Q: What does AM05 give for Y2AlInN4 (space group I-4m2)?
A: The computed E_g^dir is 1.662 eV.

Q: What does PBEsol give for Ba2SnTiO6 (space group #38)?
A: The computed E_g^dir is 2.644 eV.

Q: What does PBE give for NbMnP (space group #62)?
A: The net magnetization is 0.35 μB per atom.

Task: estimate the PBEsol result for La2YLuO6 (space group #156) ((0001) biaxial strain, ε = -2.25%).
Answer: (0001) out-of-plane strain 2.620 %

Task: estimate the PBE+D3(BJ) result for NbW3S8 (space group #25).
Answer: mean atomic volume 17.7 A^3/atom

Q: What does r2SCAN give for Co2NiCu (space group #160)?
A: The density of states within about 0.2 eV of the Fermi energy is 0.789 states/eV per atom, the average electron speed at the Fermi level is 3.628 10⁵ m/s, the electron spin polarization in an energy window around E_F is -64.96 % and the largest atomic spin magnetic moment is 1.852 μB.

Task: estimate the PBEsol result for BaPbTi2O6 (space group #123).
Answer: D_calc 7.231 g/cm3, mean nearest-neighbour distance 2.130 angstrom, lattice parameter a 3.951 angstrom, unit cell dimension c 7.889 angstrom and ⟨d⟩ from the Ti site to its 6 NNs 1.974 angstrom

Task: estimate the PBEsol result for YBi2O4Cl (space group #123).
Answer: lowest zone-centre optic mode frequency (negative when imaginary) 56.73 cm^-1, ⟨ε_∞⟩ 5.758 and mean long-wavelength refractive index 2.400

Q: What does LDA give for stishovite (SiO2)?
A: The mean atomic volume is 7.8 A^3/atom.
Experiment gives it a volume of 7.79 Å³/atom (diffraction).

Q: What does LAK give for ordered InP0.25As0.75 (space group #160) ((0001) biaxial strain, ε = +4.5%)?
A: The E(ε) − E(0) is 39.42 meV/atom and the direction-averaged in-plane stress σ_ip (positive for tension) is 4.627 GPa.

Task: estimate the PET-OMat-S (machine-learned potential) result for TiTa2IrCo8 (space group #8) ((001) biaxial strain, ε = +1%).
Answer: E(ε) − E(0) 3.417 meV/atom and direction-averaged in-plane stress σ_ip (positive for tension) 4.367 GPa

Task: estimate the LAK result for Ruddlesden-Popper Sr2TiO4 (space group #139) ((110) biaxial strain, ε = -1%) (remark: doubtful).
Answer: directional harmonic mean hole mass ⟨1/m_h*⟩⁻¹ 1.544 m_e